According to PBEsol, zirconium silicate (ZrSiO4) (C2/c) (remark: doubtful: it relaxed to a cell whose proportions differ from the given one's by over 8%) has a hole effective mass (harmonic mean over directions) of 1.478 m_0.

Experimentally, PtTe2 (P-3m1) has a volume of 24.43 Å³/atom (diffraction). At the rVV10 level, platinum ditelluride (PtTe2) (C2/m) shows a volume per atom of 28 Å³/atom.

According to HSE06, ZnCu2SiS2Se2 (P1) has a calculated band-gap energy of 2.1 eV.

At the PET-MAD-S 1.6 (machine-learned potential) level, the (10-11) RaAs2O6 surface (P-31m) (thickness t = 13.9 Å) shows a surface energy σ of 0.6 J/m2.